At the PBEsol level, NiZn5O6 in P3m1 (-2% biaxial strain in the (0001) plane) shows a unit-cell parameter a of 3.161 Å, a cell parameter along the c axis of 15.96 Å, a density ρ of 5.790 g/cm3, a nearest-neighbor distance averaged over all atoms of 1.953 Å, a shortest Zn nearest-neighbour distance of 1.954 Å and a longest Zn bond length in the first coordination shell of 1.971 Å.
According to PBE, In2PAs in P-4m2 (+1% biaxial strain in the (110) plane) has a unit-cell parameter a of 4.295 Å, a cell parameter along the c axis of 6.131 Å, a density ρ of 4.928 g/cm3, a nearest-neighbor distance averaged over all atoms of 2.623 Å, a shortest P nearest-neighbour distance of 2.608 Å and a longest P bond length in the first coordination shell of 2.608 Å.
At the PBEsol level, AgCu5Sn2 in Pm, No. 6 ((010)-plane biaxial strain: -2%) shows a unit-cell parameter a of 4.772 Å, a unit-cell parameter b of 4.450 Å, a cell parameter along the c axis of 5.422 Å, a density ρ of 9.563 g/cm3, a nearest-neighbor distance averaged over all atoms of 2.618 Å and a shortest Ag nearest-neighbour distance of 2.645 Å.
According to LDA, body-centered tetragonal zinc(II) oxide has a unit-cell parameter a of 5.457 Å, a cell parameter along the c axis of 3.214 Å, a density ρ of 5.647 g/cm3 and a nearest-neighbor distance averaged over all atoms of 1.918 Å. Experimentally, ZnO (P63mc) has a density of 5.61 g/cm³ (theoretical density).
At the PBE+U level, Rb3Co2ZnF9 in Cm shows a unit-cell parameter a of 10.41 Å, a unit-cell parameter b of 6.002 Å, a cell parameter along the c axis of 14.70 Å and an angle β between the conventional lattice vectors a and c of 90.00 °.
At the PBE level, double perovskite Ba2FeMoO6 in Fm-3m (at 4.5 GPa) shows a unit-cell parameter a of 8.049 Å, a density ρ of 6.655 g/cm3 and a nearest-neighbor distance averaged over all atoms of 2.141 Å. Measurements on Ba2FeMoO6 (double perovskite, Fm-3m) at ambient pressure find a = 8.06 Å.
According to PBEsol, L10 iron palladium (at a pressure of 5 GPa) has a unit-cell parameter a of 2.642 Å, a cell parameter along the c axis of 3.681 Å, a density ρ of 10.49 g/cm3, a nearest-neighbor distance averaged over all atoms of 2.623 Å, a shortest Pd nearest-neighbour distance of 2.623 Å and a longest Pd bond length in the first coordination shell of 2.642 Å. Measurements on FePd (L1_0, P4/mmm) at ambient pressure find a = 2.73, c = 3.73 Å (small primitive tetragonal cell).
According to PBEsol, Sr6Ru2ZnO12 in C2/m (+2.4% biaxial strain in the (001) plane) has a unit-cell parameter a of 16.82 Å, a unit-cell parameter b of 5.605 Å, a cell parameter along the c axis of 6.805 Å, a density ρ of 5.593 g/cm3, a nearest-neighbor distance averaged over all atoms of 2.085 Å and a shortest Sr nearest-neighbour distance of 2.380 Å.
At the PBE level, LuScTa2O8 in P2 (-0.8% biaxial strain in the (001) plane) shows a unit-cell parameter a of 4.880 Å, a unit-cell parameter b of 5.729 Å, a cell parameter along the c axis of 5.238 Å, a density ρ of 8.055 g/cm3, a nearest-neighbor distance averaged over all atoms of 1.974 Å and a shortest O nearest-neighbour distance of 1.901 Å.
According to PBE, CdSnTe3 in R3m, No. 160 (+3% [1-100] uniaxial strain) has a unit-cell parameter a of 4.481 Å, a cell parameter along the c axis of 27.45 Å, a density ρ of 6.543 g/cm3, a nearest-neighbor distance averaged over all atoms of 3.004 Å, a shortest Cd nearest-neighbour distance of 2.924 Å and a longest Cd bond length in the first coordination shell of 3.230 Å.
According to PBEsol, Hf2K2O5 in Pnna, No. 52 ((001)-plane biaxial strain: -2.25%) has a unit-cell parameter a of 5.651 Å, a unit-cell parameter b of 10.40 Å, a cell parameter along the c axis of 8.866 Å, a density ρ of 6.565 g/cm3, a nearest-neighbor distance averaged over all atoms of 2.127 Å and a shortest K nearest-neighbour distance of 2.499 Å.
According to PBE+D3(BJ), PtTe in R-3m has a unit-cell parameter a of 3.958 Å, a cell parameter along the c axis of 19.61 Å, a density ρ of 12.08 g/cm3, a nearest-neighbor distance averaged over all atoms of 2.600 Å and a shortest interatomic distance involving Pt of 2.600 Å. In experiments on it, a = 3.963, c = 19.983 Å (ZrCl type, monoclinic structure described in idealised rhombohedral symmetry, hexagonal axes).
According to PBEsol, CuNaSe in P4/nmm, No. 129 (-1% [110] uniaxial strain) has a unit-cell parameter a of 4.017 Å, a cell parameter along the c axis of 6.830 Å, a density ρ of 4.988 g/cm3, a nearest-neighbor distance averaged over all atoms of 2.651 Å, a shortest Cu nearest-neighbour distance of 2.511 Å and a longest Cu bond length in the first coordination shell of 2.511 Å. Experiment gives unstrained CuNaSe (P4/nmm) a = 4.1, c = 6.82 Å (diffraction).
According to PBE+D3(BJ), PtS2Se2Sn in P3m1, No. 156 has a unit-cell parameter a of 3.697 Å, a cell parameter along the c axis of 11.03 Å, a density ρ of 6.816 g/cm3 and a nearest-neighbor distance averaged over all atoms of 2.542 Å.
At the PBE level, GeN4Si2 in Cc, No. 9 (-0.5% [010] uniaxial strain) shows a unit-cell parameter a of 6.596 Å, a unit-cell parameter b of 9.346 Å, a cell parameter along the c axis of 5.726 Å, a density ρ of 4.249 g/cm3, a nearest-neighbor distance averaged over all atoms of 1.761 Å and a shortest Si nearest-neighbour distance of 1.728 Å.
At the PBEsol level, NaMnO2 in P-1 (-2% biaxial strain in the (001) plane) shows a unit-cell parameter a of 2.775 Å, a unit-cell parameter b of 3.114 Å, a cell parameter along the c axis of 5.565 Å, a density ρ of 4.397 g/cm3, a nearest-neighbor distance averaged over all atoms of 2.002 Å and a shortest Na nearest-neighbour distance of 2.323 Å. Experimentally, unstrained NaMnO2 (β, Pmmn) has a density of 4.2 g/cm³.
At the PBEsol level, cubic ZrO2 in Fm-3m shows a unit-cell parameter a of 5.061 Å, a density ρ of 6.315 g/cm3 and a nearest-neighbor distance averaged over all atoms of 2.191 Å. As measured, ZrO2 (Fm-3m) has a = 5.11 Å (cubic) and a density of 5.9 g/cm³ (cubic, stabilised with CaO).
According to rVV10, MoS2Se2Ti in P3m1, No. 156 ((0001)-plane biaxial strain: +3%) has a unit-cell parameter a of 3.463 Å, a cell parameter along the c axis of 12.38 Å, a density ρ of 4.724 g/cm3, a nearest-neighbor distance averaged over all atoms of 2.516 Å, a shortest S nearest-neighbour distance of 2.445 Å and a longest S bond length in the first coordination shell of 2.486 Å.
At the PBE level, Mo2N5Ti2Zr in C2/m, No. 12 shows a unit-cell parameter a of 9.811 Å, a unit-cell parameter b of 4.319 Å, a cell parameter along the c axis of 6.879 Å, a density ρ of 7.145 g/cm3, a nearest-neighbor distance averaged over all atoms of 2.086 Å and an angle β between the conventional lattice vectors a and c of 134.3 °.
At the PBEsol level, Cd4S2SeTe in Cm, No. 8 shows a unit-cell parameter a of 15.82 Å, a unit-cell parameter b of 4.294 Å, a cell parameter along the c axis of 7.405 Å, a density ρ of 5.373 g/cm3, a nearest-neighbor distance averaged over all atoms of 2.584 Å and an angle β between the conventional lattice vectors a and c of 117.7 °.
At the PBEsol level, As2CaHf in R-3m, No. 166 shows a unit-cell parameter a of 3.888 Å, a cell parameter along the c axis of 20.17 Å, a density ρ of 6.952 g/cm3, a nearest-neighbor distance averaged over all atoms of 2.758 Å, a shortest Ca nearest-neighbour distance of 2.907 Å and a longest Ca bond length in the first coordination shell of 2.907 Å.
According to PBEsol, AgCoCu2 in Pmm2, No. 25 has a unit-cell parameter a of 2.560 Å, a unit-cell parameter b of 4.233 Å, a cell parameter along the c axis of 4.633 Å, a density ρ of 9.719 g/cm3, a nearest-neighbor distance averaged over all atoms of 2.527 Å and a shortest Co nearest-neighbour distance of 2.541 Å.
According to PBE, MoO9W2 in Cmmm, No. 65 ((001)-plane biaxial strain: -1%) has a unit-cell parameter a of 7.385 Å, a unit-cell parameter b of 12.76 Å, a cell parameter along the c axis of 3.834 Å, a density ρ of 5.585 g/cm3, a nearest-neighbor distance averaged over all atoms of 1.905 Å and a shortest W nearest-neighbour distance of 1.906 Å.
According to PBEsol, AlH2ScTe2 in Pmm2, No. 25 has a unit-cell parameter a of 3.404 Å, a unit-cell parameter b of 3.932 Å, a cell parameter along the c axis of 7.521 Å, a density ρ of 5.430 g/cm3, a nearest-neighbor distance averaged over all atoms of 2.226 Å and a shortest H nearest-neighbour distance of 1.821 Å.
At the PBEsol level, Al2LiRh in Fm-3m, No. 225 shows a unit-cell parameter a of 6.002 Å, a density ρ of 5.033 g/cm3 and a nearest-neighbor distance averaged over all atoms of 2.599 Å. In experiments on Al2LiRh (Fm-3m), a = 5.977 Å (diffraction).
According to PBEsol, N6NbTa5 in P-6, No. 174 (-2.4% [11-20] uniaxial strain) has a unit-cell parameter a of 5.191 Å, a cell parameter along the c axis of 5.816 Å, a density ρ of 13.46 g/cm3, a nearest-neighbor distance averaged over all atoms of 2.063 Å, a shortest N nearest-neighbour distance of 2.015 Å and a longest N bond length in the first coordination shell of 2.165 Å.
According to PBEsol, Ag3AsS3 in R3c has a unit-cell parameter a of 10.64 Å, a cell parameter along the c axis of 8.766 Å, a density ρ of 5.736 g/cm3 and a nearest-neighbor distance averaged over all atoms of 2.353 Å. In experiments on it, a = 10.82, c = 8.69 Å (diffraction) and the density is 5.57 g/cm³ (proustite, pure).
At the PBE+D3(BJ) level, GaAl2B3N6 in Amm2 (at 1 GPa) shows a unit-cell parameter a of 6.099 Å, a unit-cell parameter b of 2.893 Å, a cell parameter along the c axis of 15.01 Å, a density ρ of 3.011 g/cm3, a nearest-neighbor distance averaged over all atoms of 1.664 Å and a shortest B nearest-neighbour distance of 1.665 Å.
According to LDA, Fe5MnSe6 in P-3m1, No. 164 ((0001)-plane biaxial strain: +1.2%) has a unit-cell parameter a of 3.525 Å, a cell parameter along the c axis of 15.35 Å, a density ρ of 8.119 g/cm3, a nearest-neighbor distance averaged over all atoms of 2.389 Å, a shortest Se nearest-neighbour distance of 2.374 Å and a longest Se bond length in the first coordination shell of 2.488 Å.
At the r2SCAN level, Zn3S2Se in P3m1 (+1.5% biaxial strain in the (0001) plane) shows a unit-cell parameter a of 3.932 Å, a cell parameter along the c axis of 18.82 Å, a density ρ of 4.470 g/cm3, a nearest-neighbor distance averaged over all atoms of 2.363 Å, a shortest Se nearest-neighbour distance of 2.428 Å and a longest Se bond length in the first coordination shell of 2.454 Å.
According to PBE, CaCoIn3Zn in Cmcm, No. 63 has a unit-cell parameter a of 4.314 Å, a unit-cell parameter b of 16.62 Å and a cell parameter along the c axis of 7.255 Å.
At the PBE level, CGe4Si4Sn in R3m, No. 160 shows a unit-cell parameter a of 3.883 Å, a cell parameter along the c axis of 48.24 Å, a density ρ of 4.221 g/cm3 and a nearest-neighbor distance averaged over all atoms of 2.345 Å.